First-principles data

| formula | space group | case | method | remark | result | measured |
|---|---|---|---|---|---|---|
| Cu1 Gd2 O4 | I4/mmm, No. 139 | - | r2SCAN | without spin-orbit coupling | theoretical E_gap 0.31 eV | band gap 1.41 eV (powder, diffuse reflectance) |
| Cr1 Sb2 Zr5 | I4/mcm, No. 140 | - | PBEsol | - | net magnetic moment μ 0.00 μ_B/atom | - |
| La1 O6 Ru1 Sr1 Zn1 | Pc, No. 7 | neutral oxygen-site vacancy (V_{O}) | r2SCAN | - | change in net spin moment caused by a single vacancy 0.01 Bohr magnetons | - |
| (210) B20 RhSi surface | - | - | r2SCAN | - | WF 4.91 eV | - |
| B-Ta2O5 | C2/c | - | a search for hops corrected in HSE06 (with a learned potential, which alone relaxed some or all structures) | - | HSE06 migration barrier of interstitial Cu along the lowest-energy path 1.405 eV | - |
| (0001) C1 La2 surface | R-3m, No. 166 | - | r2SCAN | - | specific surface energy 0.48 J/m2 | - |
| Mo1 S2 | P63/mmc, No. 194 | chromium dopant on a molybdenum site (Cr_{Mo}) | the study of a defect in HSE06 (with r2SCAN+rVV10's lattice and size correction) | - | defect acceptor ionization energy EA − EV calculated with HSE06 0.62 eV; ionisation energy of the defect's deepest level with respect to the nearer band edge (HSE06) 0.62 eV | - |
| bixbyite In2O3 | - | - | HSE06 | - | theoretical E_gap 2.60 eV | band gap 2.9 eV (bixbyite) |